DFT results

At the PET-MAD-S 1.6 (machine-learned potential) level, the Li-Ca-Zn-Cd compound Li2Ca4ZnCd in R-3m, no. 166 (-1.5% biaxial strain parallel to (0001)) shows a volume of 27 Å³ per atom. According to PBE, Ga6PAs2Sb3 in Pm, no. 6 (+1.5% uniaxial strain parallel to [001]) has a volume of 26 Å³ per atom. According to PBEsol, Zr2HfO6 (zirconium hafnium oxide) in I4/mmm, no. 139 (at p = 3 GPa) has a volume of 11 Å³ per atom. At the rev-vdW-DF2 level, TaSnS2Se2 in P3m1, no. 156 shows a volume of 22 Å³ per atom. At the r2SCAN level, TaNbWC3 (tantalum niobium tungsten carbide) in P3m1, no. 156 (-2.25% uniaxial strain parallel to [0001]) shows a volume of 11 Å³ per atom. At the PET-OMat-S (machine-learned potential) level, cubic Laves phase SrIr2 (-3.6% uniaxial strain parallel to [111]) shows a volume of 19 Å³ per atom. At the r2SCAN level, Ga2NAs in P-4m2, no. 115 shows a volume of 16 Å³ per atom. At the r2SCAN level, L12 NbRu3 in Pm-3m (-2.4% biaxial strain in the (001) plane) shows a volume of 14 Å³ per atom. At the PBEsol level, LuTaO4 (lutetium tantalum oxide) in I41/amd, no. 141 shows a volume of 14 Å³ per atom. Experiment gives LuTaO4 (P2/c) a volume of 11.92 Å³/atom (diffraction). According to GFN1-xTB (tight binding), ordered In0.5Ga0.5P in P3m1, no. 156 (P3m1 ordered phase, 50% dissimilar pairs) has a volume of 24 Å³ per atom. At the PET-OMat-S (machine-learned potential) level, Pb6S3Se2Te in P2/m, no. 10 shows a volume of 30 Å³ per atom. At the PBE level, the Au-Ga compound AuGa3 in Pm-3n, no. 223 shows a volume of 19 Å³ per atom. At the revPBE+D3(BJ) level, KLuS2 (potassium lutetium sulfide) in R-3m, no. 166 shows a volume of 24 Å³ per atom. When it is measured, the volume is 24.61 Å³/atom (301 K, diffraction). At the PET-OMat-S+D3(BJ) (machine-learned potential) level, ScInAlGaO6 in R3 (-1.5% biaxial strain in the (0001) plane) shows a volume of 11 Å³ per atom. At the PBE level, the Mn-Fe-Co compound MnFe2Co in C2/m, no. 12 shows a volume of 11 Å³ per atom. According to rigid-ion Morse (force field), ScAlO3 (scandium aluminum oxide) in R3c, no. 161 (at p = 6 GPa) has a volume of 10 Å³ per atom. As measured, ScAlO3 (Pnma) at ambient pressure has a volume of 9.30 Å³/atom (293 K, diffraction). According to PBEsol, LaAgTa2O7 (lanthanum silver tantalum oxide) in I-4m2, no. 119 has a volume of 15 Å³ per atom. According to PBEsol, K2CdZnSb2 (potassium cadmium zinc antimonide) in P-6m2, no. 187 has a volume of 32 Å³ per atom. At the PBEsol level, alpha-cristobalite SiO2 in P43212, no. 96 (+1% uniaxial strain parallel to [110]) shows a volume of 13 Å³ per atom. When unstrained SiO2 (P41212) is measured, the volume is 14.36 Å³/atom (301 K, diffraction). According to PBEsol, BaAl2ZrO6 in R32 (at 3 GPa) has a volume of 11 Å³ per atom. At the PBEsol level, the Hf-Fe-Ga compound Hf6FeGa2 in P-62m, no. 189 shows a volume of 19 Å³ per atom. According to rigid-ion Morse (force field), cubic BaSnO3 in Pm-3m (started as P4mm) has a volume of 14 Å³ per atom. Experimentally, it has a volume of 13.87 Å³/atom (diffraction). At the MACE-MPA-0 (machine-learned potential) level, SrNbSbS6 in P312 (-3% uniaxial strain along [0001]) shows a volume of 26 Å³ per atom. According to CHGNet 0.3.0 (machine-learned potential), zinc-blende BN (-1.5% biaxial strain parallel to (111)) has a volume of 6 Å³ per atom. As measured, unstrained BN (F-43m) has a volume of 5.91 Å³/atom (diffraction).